Computed values

- LaTiCu2Ga (I-4m2): HISS (remark: doubtful: it relaxed to a cell whose proportions differ from the given one's by over 8%) lowest Γ-point phonon frequency excluding acoustic modes (imaginary reported as negative) 110.0 1/cm
- Sc2GaAlN4 (P2/m), uniaxial [100] strain of -1%: HSE06 calculated E_g 2.2 eV
- KMgZnBO3Br2 (R3): HSE06 lowest Γ-point phonon frequency excluding acoustic modes (imaginary reported as negative) 37.71 1/cm
- In5Al2Sb7 (R3m): r2SCAN calculated E_g 0.5 eV
- MgGa2SiN4 (I-42m), biaxial ε_∥ = +3%, (001) plane: r2SCAN (remark: doubtful: two programs disagree under PBEsol) c-axis κ_lat at 300 K 58.80 W/m·K
- TiZr2S2Se4 (C2/m): BEEF-vdW atomic volume 26 Å³/atom
- chernovite (YAsO4): r2SCAN atomic volume 13 Å³/atom; vs measured: volume 12.40 Å³/atom (diffraction)
- CdHg2ZnTe3S (Cm): r2SCAN mean Te–neighbor distance (4 nearest neighbors) 2.769 angstrom, mean S–neighbor distance (4 nearest neighbors) 2.599 angstrom
- scheelite ScVO4, biaxial ε_∥ = +1.5%, (001) plane: DD-r²SCANH calculated minimum direct band gap 4.347 eV; vs measured: unstrained ScVO4 (I41/amd): optical gap 3.49 eV (77 K, lowest band of the luminescence excitation spectrum)
- SrPt2GaAl (I-4m2): r2SCAN intrinsic resistivity at 300 K 13 μΩ-cm
- In3GaAs4 (P-4m2), biaxial ε_∥ = +0.75%, (110) plane: PBEsol calculated E_g 0.0 eV; vs measured: unstrained In0.75Ga0.25As (alloy, F-43m): band gap 0.57 eV (12 K, band-to-band photoluminescence peak)
- GaPS2Se2 (P1): PET-OMAD-S (machine-learned potential) atomic volume 24 Å³/atom
- NbGa (Cmcm): PBEsol atomic volume 16 Å³/atom
- MgScTi (P4/nmm), in the unit cell of MgScZr: r²SCAN-L density of states within about 0.2 eV of the Fermi energy 1.397 states/eV per atom
- Cd3HgZn2Te3Se3 (Cm): LDA mixing energy relative to Cd3HgZn2Te6 and Cd3HgZn2Se6 in the Cm structure 11.54 meV per atom
- KNaTa2O6 (Fm-3m): MACE-MPA-0+D3(BJ) (machine-learned potential) aggregate compressional wave velocity V_P 7.005 km s⁻¹, S-wave velocity of the polycrystalline material 4.030 km s⁻¹, Debye temperature (elastic) 571.5 K